{"formula": "CuNa4O3", "sg": "Cc", "xc": "r2SCAN+U", "E_f [eV atom⁻¹]": -1.3}
{"formula": "CuO", "sg": "P42/mmc", "xc": "r²SCAN", "E_f [eV atom⁻¹]": -0.8, "observed": "CuO (C2/c): formation enthalpy -155 kJ/mol (298 K, rounded value given as exercise data)"}
{"formula": "KAg3F6", "sg": "Cmmm", "xc": "r²SCAN", "E_f [eV atom⁻¹]": -1.6}
{"formula": "telluronevskite (Bi3TeSe2)", "xc": "rev-vdW-DF2", "E_f [eV atom⁻¹]": -0.3}
{"formula": "CaSr2P4", "sg": "Fdd2", "xc": "r²SCAN", "E_f [eV atom⁻¹]": -1.1}
{"formula": "Ga2Sm", "sg": "P6/mmm", "xc": "r²SCAN", "E_f [eV atom⁻¹]": -0.8, "observed": "formation enthalpy -221.1 kJ/mol (high-temperature direct synthesis calorimetry)"}
{"formula": "InNaSi2O6 clinopyroxene", "xc": "r²SCAN", "E_f [eV atom⁻¹]": -2.6}
{"formula": "Ti6GaSb", "sg": "Pm-3", "xc": "r²SCAN", "E_f [eV atom⁻¹]": -0.4}
{"formula": "Zn2Sb2O7", "sg": "C2/c", "xc": "HSE", "E_f [eV atom⁻¹]": -1.3}
{"formula": "delafossite ScAgO2", "xc": "r2SCAN+rVV10", "E_f [eV atom⁻¹]": -2.5}
{"formula": "PrCrO4", "sg": "I41/amd", "xc": "r2SCAN+U", "E_f [eV atom⁻¹]": -2.7}
{"formula": "Pt7Mn", "sg": "Fm-3m", "xc": "r²SCAN", "E_f [eV atom⁻¹]": -0.3}
{"formula": "Cr3Rh3S8", "sg": "P-1", "xc": "r²SCAN", "E_f [eV atom⁻¹]": -0.8}
{"formula": "Ag2Ga2Se3S", "sg": "C2", "xc": "r²SCAN", "E_f [eV atom⁻¹]": -0.6}
{"formula": "GdVO4", "sg": "I41/amd", "xc": "r²SCAN", "E_f [eV atom⁻¹]": -3.3}
{"formula": "Y2S3", "sg": "R-3c", "xc": "r²SCAN", "E_f [eV atom⁻¹]": -2.4, "observed": "Y2S3 (P21/m): formation enthalpy -1180 kJ/mol, or -2.446 eV/atom (298 K)"}